Simulation summary

We ran PBEsol on Sr2Mg17 in R-3m and found that its atomic volume is 25.4 Å3/atom. In experiments on Sr2Mg17 (P63/mmc), the volume is 26.19 Å³/atom (diffraction).

We ran r2SCAN on zinc-blende BeS and found that its theoretical density is 2.35 g/cm³, its energy relative to the most stable decomposition products is -1225 meV/atom and its E_coh per atom is 4.59 eV atom⁻¹. When it is measured, the density is 2.36 g/cm³ (cubic, 298 K) and the cohesive energy is 824 kJ/mol (heats of formation).

When Cs2OsO4 in Cmc21 is calculated with r2SCAN, the computed direct gap Eg^dir is 1.41 eV.

When YBiO2(TeO3) in Cm is calculated with r2SCAN, the atomic volume is 15.3 Å3/atom.